| compound | symmetry | method | result | lab value |
|---|---|---|---|---|
| alpha-PbO2-type GeO$_{2}$ | - | HSE06 | calculated least direct gap 4.07 eV; calculated band gap with spin-orbit coupling 4.07 eV; density 6.37 g/cm³; energy above competing phases 39 meV/atom | GeO2 (rutile, P42/mnm): band gap = 4.68 eV (10 K, optical absorption), band gap = 4.6 eV, density = 6.277 g/cm³ |
| B$_{7}$AsO$_{12}$ | P2$_{1}$/c | HSE06 | calculated least direct gap 6.99 eV | - |
| K$_{2}$TaNCl$_{4}$ | P4mm | r²SCAN+rVV10 | calculated least direct gap 1.43 eV | - |
| Na$_{3}$LiMg$_{2}$Zn$_{2}$F$_{12}$ | I4$_{1}$/acd | HSE06 | calculated least direct gap 7.30 eV | - |
| KSr$_{2}$GdSn$_{12}$O$_{16}$ | P3 | HSE06 | calculated least direct gap 2.35 eV | - |
| Mg4Zn7O11 | R-3m | HSE06 | calculated least direct gap 3.83 eV | - |
| Ge$_{3}$SiTe$_{4}$ | Pmn2$_{1}$ | HSE06 | calculated least direct gap 0.50 eV; calculated band gap with spin-orbit coupling 0.39 eV | - |
| Li$_{2}$CdSnS$_{4}$ | C2/m | HSE06 | calculated least direct gap 2.72 eV; calculated band gap with spin-orbit coupling 2.72 eV | Li2CdSnS4 (Pmn21): band gap = 3.26 eV (powder, diffuse reflectance); Li2CdSnS4 (orthorhombic, Pmn21): band gap = 3.26 eV |
| BaGa$_{4}$O$_{7}$ | C2/c | HSE06 | calculated least direct gap 4.25 eV; calculated band gap with spin-orbit coupling 4.25 eV | - |
| FeMo$_{3}$S$_{4}$ | P-1 | HSE06 | calculated least direct gap 1.29 eV; calculated band gap with spin-orbit coupling 1.23 eV | - |
| Sr$_{3}$WO$_{6}$ | R-3 | HSE06 | calculated least direct gap 4.75 eV | - |
| Sr4Zn2Ta2O11 | Cm | HSE06 | calculated least direct gap 4.33 eV | - |